First-principles data

formula; space group; system; functional; remark; result; experimental value
Cd5 Cu1; No. 123; -; PBEsol; -; softest optical mode frequency at q = 0 (negative if unstable) 28.31 1/cm; -
lutetium sesquisulfide (Lu2S3); No. 70; -; PBEsol; -; "softest optical mode frequency at q = 0 (negative if unstable) 41.98 1/cm; ε_∞ (isotropic average) 6.752; polarization-averaged long-wavelength refractive index 2.599"; -
Li5InO4; C2/m; -; PBEsol; -; "softest optical mode frequency at q = 0 (negative if unstable) 131.5 1/cm; ε_∞ (isotropic average) 3.551; polarization-averaged long-wavelength refractive index 1.885"; -
Al1 Ca1 Sb1; No. 139; -; PBEsol; -; softest optical mode frequency at q = 0 (negative if unstable) 77.23 1/cm; -
Ag1 Cu1 Ga2 S2 Se2; No. 1; fixed CuAgIn2S2Se2 cell; PBEsol; -; softest optical mode frequency at q = 0 (negative if unstable) 53.65 1/cm; -
Br1 Ca1 P1 Sr1; No. 160; -; PET-MAD-S 1.6+D3(BJ) (machine-learned potential); -; "softest optical mode frequency at q = 0 (negative if unstable) 76.40 1/cm; mean κ_lat (T = 300 K) 1.931 W/(m·K); κ_L perpendicular to c at 300 K 2.207 W/(m·K); c-axis phonon thermal conductivity κ_ph at T = 300 K 1.379 W/(m·K); average lattice thermal conductivity of the isotopically pure crystal at 300 K 1.944 W/(m·K)"; -
Ag1 Pt1 Zr1; No. 107; fixed TiPtAg cell; MACE-MPA-0 (machine-learned potential); -; softest optical mode frequency at q = 0 (negative if unstable) 152.5 1/cm; -
IrPdGe4; P4/mmm; on the lattice of IrNiGe4; HSE06; -; softest optical mode frequency at q = 0 (negative if unstable) 93.59 1/cm; -
Ge5 S1 Se1 Te3; No. 8; -; HSE06; -; softest optical mode frequency at q = 0 (negative if unstable) 39.97 1/cm; -
CuAl2-type AgIn2; -; under 1 GPa pressure; r2SCAN; -; softest optical mode frequency at q = 0 (negative if unstable) 47.17 1/cm; -
Cs2Li4Br5Cl; I-42m; at 1.5 GPa; PBEsol; -; softest optical mode frequency at q = 0 (negative if unstable) 55.04 1/cm; -
Be1 Cd3 S1 Te3; No. 160; -; r2SCAN; -; softest optical mode frequency at q = 0 (negative if unstable) 25.37 1/cm; -
Ca2Cd2AsS2Cl; Imm2; on the lattice of Ca2Mg2AsS2Cl; PBEsol; -; softest optical mode frequency at q = 0 (negative if unstable) 11.86 1/cm; -
Cs1 Li1 Mn1 Te2; No. 119; +0.8% equibiaxial strain in (001); PBEsol; not the ground state; softest optical mode frequency at q = 0 (negative if unstable) 51.68 1/cm; -
HfZr3Br8; R3m; on the lattice of HfZr3Cl8; HSE06+D3; -; softest optical mode frequency at q = 0 (negative if unstable) 113.2 1/cm; -
Ba1 Pd1 Sb2; No. 63; -; PBEsol; -; softest optical mode frequency at q = 0 (negative if unstable) 41.69 1/cm; -
Ge1 N4 Sc2 Zn1; No. 82; under biaxial strain of +2.4% in the (110) plane, other dimensions fixed; r2SCAN; -; "softest optical mode frequency at q = 0 (negative if unstable) 166.8 1/cm; ε_∞ (isotropic average) 6.135; polarization-averaged long-wavelength refractive index 2.477"; -
SiGe7; P-4m2; -; PET-MAD-S 1.6 (machine-learned potential); -; softest optical mode frequency at q = 0 (negative if unstable) 67.50 1/cm; -
In6AlN7; I-4m2; -; PBEsol; -; "softest optical mode frequency at q = 0 (negative if unstable) 62.62 1/cm; mean κ_lat (T = 300 K) 58.09 W/(m·K); κ_L perpendicular to c at 300 K 69.29 W/(m·K); average lattice thermal conductivity of the isotopically pure crystal at 300 K 58.51 W/(m·K)"; -
PdRuF6; R-3; +1% biaxial strain in the (0001) plane, other dimensions held; r2SCAN; -; softest optical mode frequency at q = 0 (negative if unstable) -862.5 1/cm; -
Bi1 P3 S2 Te4; No. 160; -; r²SCAN+D3(BJ); -; softest optical mode frequency at q = 0 (negative if unstable) -194.5 1/cm; -
NbRuSi; P-6m2; -; r2SCAN; -; softest optical mode frequency at q = 0 (negative if unstable) 129.0 1/cm; -
As2 Mg1 O6; No. 12; fixed MgV2O6 cell; r2SCAN; -; "softest optical mode frequency at q = 0 (negative if unstable) 102.8 1/cm; ε_∞ (isotropic average) 3.316; polarization-averaged long-wavelength refractive index 1.821"; -
BaMgCu; P4/nmm; -; HISS; -; softest optical mode frequency at q = 0 (negative if unstable) 42.75 1/cm; -
In1 Mg1 Pt2; No. 139; -; HSE06; -; softest optical mode frequency at q = 0 (negative if unstable) 78.07 1/cm; -
CeAgGe; P63mc; -; PET-OMat-S (machine-learned potential); -; softest optical mode frequency at q = 0 (negative if unstable) 59.54 1/cm; -
wurtzite cadmium monosulfide; No. 186; +2% strain applied along the [11-20] axis; PBEsol; -; "softest optical mode frequency at q = 0 (negative if unstable) 42.59 1/cm; mean κ_lat (T = 300 K) 13.90 W/(m·K); κ_L perpendicular to c at 300 K 13.90 W/(m·K); c-axis phonon thermal conductivity κ_ph at T = 300 K 13.90 W/(m·K); average lattice thermal conductivity of the isotopically pure crystal at 300 K 14.62 W/(m·K)"; "unstrained CdS (P63mc): thermal conductivity = 20 W/(m K) (283 K, handbook value), thermal conductivity = 20 W/(m K) (along c, 300 K); unstrained CdS (greenockite, P63mc): thermal conductivity = 14 W/(m K) (in the basal plane)"
Ba1 Nb2 O6 Sr1; No. 225; under 5 GPa pressure; PBEsol; -; softest optical mode frequency at q = 0 (negative if unstable) 64.28 1/cm; -
Hf2RhCu3; P4mm; -; PBEsol; -; softest optical mode frequency at q = 0 (negative if unstable) 77.28 1/cm; -
B1 In1 Zr3; No. 221; -; HSE06; -; softest optical mode frequency at q = 0 (negative if unstable) 123.5 1/cm; -
Al3 Cu2; No. 164; -; vdW-DF-cx; -; softest optical mode frequency at q = 0 (negative if unstable) 132.8 1/cm; -
Ba2 C1 P2 Sc2; No. 139; -; SevenNet-l3i5 (machine-learned potential); doubtful: it relaxed to a cell whose proportions differ from the given one's by over 8%; softest optical mode frequency at q = 0 (negative if unstable) 80.67 1/cm; -